Simulation summary

1. manganous sulfate (MnSO₄) (space group Cmcm), spins alternating (001) planes: DFT (r2SCAN) maximum atom-resolved spin moment 4.589 μB, E − E_FM (FM-initialized reference) -9.43 meV per Mn atom; vs measured: MnSO4 (Cmcm): ordered moment 4.8 μB (for Mn, 4.2 K, neutron powder diffraction)